First-principles data

MoTi3Si3Ge (space group Pm), under biaxial strain of +1% in the (001) plane | GGA-PBE | density of states within about 0.2 eV of the Fermi level: 0.580 states/eV per atom
ordered Ba0.75Sr0.25MoO4 (space group P1) | GGA-PBEsol (remark: doubtful) | mean electron mass: 2.41 electron masses
GaInO3 (space group R3c) | GGA-PBE | calculated smallest direct gap: 1.819 eV [lab value: GaInO3 (β-Ga2O3 type, C2/m): band gap 3.3 eV (approximate)]
KCa4AsO3 (space group P-6m2), -1% biaxial strain in the (10-10) plane | GGA-PBE | mean electron mass: 0.39 electron masses
ordered Sr1.5Ca1.5AuZn0.5Hg0.5 (space group Amm2), under biaxial strain of +2.4% in the (001) plane | PET-OMAD-S (machine-learned potential) | volume: 31 Å³ per atom
Ga3P2As (space group I-4m2) | GFN1-xTB (tight binding) | shear modulus (Hill average): 35.32 GPa | Young's modulus (Hill average): 89.76 GPa | elastic constant C11: 118.2 GPa | elastic constant C12: 28.89 GPa | elastic constant C13: 48.54 GPa | elastic constant C33: 98.72 GPa
RhIn (space group Pm-3m), keeping the MgRh lattice | GGA-PBEsol | calculated band gap: 0.0 eV
PbGa4Si (space group R3m) | r2SCAN+rVV10 (remark: doubtful: it includes the strain energy of another functional's geometry) | energy of formation: 0.2 eV per atom
AlGaO3 (space group R32) | HSE06@PBE | calculated band gap: 5.5 eV [lab value: AlGaO3 (alloy, R-3c): band gap 6.45 eV (film, XPS energy-loss onset)]
NaReO4 (space group I41/a), on the lattice of AgReO4 | SevenNet-l3i5 (machine-learned potential) | elastic constant C44: 8.90 GPa | Poisson's ratio (Hill average): 0.334 | longitudinal speed of sound in a polycrystal: 2.511 km/s | transverse speed of sound in a polycrystal: 1.252 km/s | elastic Debye temperature: 169.1 K
SnSi3C2Ge2 (space group Pm), +0.8% biaxial strain in the (010) plane | GGA-PBEsol | density of states within about 0.2 eV of the Fermi level: 0.076 states/eV per atom | energy relative to the unstrained cell: 1.685 meV/atom | mean in-plane stress, positive in tension: 2.061 GPa
In3As2Sb (space group Imm2) | r2SCAN meta-GGA | energy of formation: -0.3 eV per atom